In experiments on ZnCr2S4 (Fd-3m), the bulk modulus is 96 GPa (300 K, synchrotron powder XRD in a diamond anvil cell with helium). Calculations on spinel ZnCr2S4 in Fd-3m with r²SCAN yield a K0 of 96 GPa.